Computed values

Li2ScBiS4 in C2/m was studied in SCAN, where its theoretical E<sub>gap</sub> equals 1.92 eV.

A substitutional silicon impurity at the germanium site (Si<sub>Ge</sub>) in tetragonal LaCu<sub>2</sub>Ge<sub>2</sub> in I4/mmm, No. 139 (10% Si) was studied in DFT-LDA, where its average DOS within approximately ±0.4 eV of the Fermi level equals 0.252 states/eV per atom.

Within DFT-LDA, a neutral Cr-on-Ti antisite (site 2 of 2) in Ti3CrN4 in P4/mmm (32-atom cell, from the pure elements) (remark: doubtful: it includes the strain energy of another functional's geometry) is found to have an energy of formation of 3.15 eV.

LiYS2 in R-3m was studied in DFT (PBE), where its lattice constant a equals 3.909 Å and its c equals 18.52 Å. As measured, it has a = 3.898, c = 18.56 Å.

rhombohedral Zn<sub>2</sub>ScGa<sub>3</sub>O<sub>8</sub> in R-3m, No. 166 was studied in MACE-MPA-0+D3(BJ) (machine-learned potential), where its transverse wave speed c<sub>T</sub> in a polycrystalline solid equals 3.557 km s⁻¹ and its Θ<sub>D</sub> (elastic) equals 533.4 K.

Within revPBE, orthorhombic AuCuSn<sub>8</sub> in C222, No. 21 (remark: doubtful: it includes the strain energy of another functional's geometry) is found to have a formation energy per atom of 0.05 eV atom⁻¹.

HfTiO4 in P21 was studied in DFT (PBEsol), where its average ε<sub>∞</sub> equals 6.268 and its directionally averaged long-wavelength refractive index equals 2.504. In the lab, HfTiO4 (orthorhombic, Pbcn) shows a refractive index of 2.2 (film, at 550 nm, annealed, XPS Hf:Ti 0.38:0.62).

Within r2SCAN meta-GGA, monoclinic Sc<sub>6</sub>AlInN<sub>8</sub> in P2, No. 3 is found to have a hole effective mass (harmonic mean over directions) of 0.506 m_e and a Sc<sub>3</sub>InN<sub>4</sub>–Sc<sub>3</sub>AlN<sub>4</sub> mixing energy (P2/c endmembers as reference) of 15.29 meV/atom.

Within PBE+D3(BJ), a freestanding sheet of tetragonal Si<sub>2</sub>CO<sub>2</sub> in I-4m2, No. 119 (2 layers) is found to have an ionization potential of 7.12 eV.

a beta-gallium sesquioxide(100) slab in C2/m, No. 12 (12.1 Å film) was studied in revPBE+D3(BJ), where its ionization potential equals 7.01 eV.

The neutral zirconium vacancy (V<sub>Zr</sub>) in cubic ordered Zr<sub>0.75</sub>Ti<sub>0.25</sub>C in Pm-3m, No. 221 (32-atom cell) was studied in DFT (PBEsol), where its average DOS within approximately ±0.4 eV of the Fermi level equals 0.261 states/eV per atom.

Within DFT (PBEsol), the neutral chromium vacancy (V<sub>Cr</sub>) in Heusler CrFe<sub>2</sub>Al (32-atom cell, from the pure elements) is found to have an energy of formation of 1.91 eV.

monoclinic Mn<sub>2</sub>BiSbSe<sub>4</sub>I<sub>2</sub> in Cm, No. 8 was studied in DFT-LDA, where its V/N equals 25.6 Å3/atom.

Within DFT-LDA, the (10-10) surface of Ta2N in P-3m1 (5.4 Å film) is found to have a workfunction of 4.25 eV.

A neutral interstitial hydrogen atom (H<sub>i</sub>) in 4H-germanium (72-atom cell) was studied in DFT (PBEsol), where its maximum displacement of a host atom from its unrelaxed position equals 0.446 Å.

a monoclinic MgCd<sub>2</sub>C<sub>3</sub>N<sub>6</sub>(010) slab in C2/m, No. 12 (15.5 Å film) was studied in r2SCAN+rVV10, where its conduction band minimum below the vacuum level equals 2.51 eV.

The neutral titanium vacancy (V<sub>Ti</sub>) in monoclinic TiNb<sub>2</sub>TaC<sub>4</sub> in P2/m, No. 10 (32-atom cell, from the pure elements) was studied in DFT (PBEsol), where its energy of formation equals 6.11 eV.

Within r2SCAN meta-GGA, the neutral boron vacancy (V<sub>B</sub>) in wurtzite boron nitride (48-atom cell) is found to have an average outward breathing displacement of the defect's nearest neighbours of 0.138 Å and a maximum displacement of a host atom from its unrelaxed position of 0.140 Å.

cubic perovskite rubidium magnesium trifluoride in Pm-3m, No. 221 was studied in PBE+D3(BJ), where its theoretical maximum bandgap in the neighbourhood of the Fermi energy equals 7.308 eV and its theoretical energy separation between the highest filled and lowest empty states equals 7.308 eV.

a tetragonal ordered Si<sub>0.5</sub>Ge<sub>0.5</sub>C(100) slab in P-4m2, No. 115 (4.7 Å film, hydrogen-capped) was studied in r2SCAN meta-GGA, where its ionization potential equals 5.06 eV.

Within r2SCAN meta-GGA, a Zr<sub>2</sub>CSn MAX phase(11-20) slab (5.0 Å film) is found to have a workfunction of 3.24 eV.

Within PET-OMat-S (machine-learned potential), a tetragonal MnNi<sub>4</sub>(110) slab in I4/mmm, No. 139 (5.1 Å film) is found to have a surface energy per unit area of 2.20 J/m².

Within r2SCAN meta-GGA, BiVO4 in P4/nbm (remark: doubtful) is found to have an average electron effective mass of 0.93 m_e.

Within revPBE, a NiAs-type chromium monoantimonide(11-20) slab (4.0 Å film) is found to have a theoretical E<sub>gap</sub> of 0.00 eV. When bulk CrSb (P63/mmc) is measured, the band gap is 0 eV (metallic, no gap).